PBE0@PBE run on Ta2O5 [I4/mmm] finished: calculated minimum direct energy gap = 4.099 eV; vs experimental value: Ta2O5 (Amm2): band gap = 4.0 eV (powder, diffuse reflectance)
HSE06 hybrid DFT run on HfZrS2Se2 [Cm] finished: calculated minimum direct energy gap = 1.154 eV